Simulation summary

[r2SCAN+rVV10] BaNb6O16 in Amm2: formation energy = -3.00 eV/atom
[r2SCAN+D3(BJ)] HgInPSe in R3m, rhombohedral (remark: doubtful: it includes the strain energy of another functional's geometry): formation energy = -0.33 eV/atom
[PBEsol+D3(BJ)] SrHgS2O8 in R-3 (remark: doubtful: it includes the strain energy of another functional's geometry): formation energy = -1.75 eV/atom
[GAM] CoNiAl2 in Fm-3m, cubic: formation energy = -0.56 eV/atom
[DFT-LDA] MnTe2 in P-3m1, trigonal (remark: doubtful: it includes the strain energy of another functional's geometry): formation energy = -0.02 eV/atom [experiment: MnTe2 (Pa-3): formation enthalpy -125 kJ/mol, or -0.431 eV per atom (at 298 K, from electromotive forces at 300–450 K)]
[vdW-DF] La6SbBi5 in C2/m, monoclinic (remark: doubtful: it includes the strain energy of another functional's geometry): formation energy = -1.09 eV/atom
[r²SCAN] Mg5S4Te in I-4: formation energy = -1.51 eV/atom
[vdW-DF-C09] Ga6N3P2As in Pmm2 (remark: doubtful: it includes the strain energy of another functional's geometry): formation energy = -0.35 eV/atom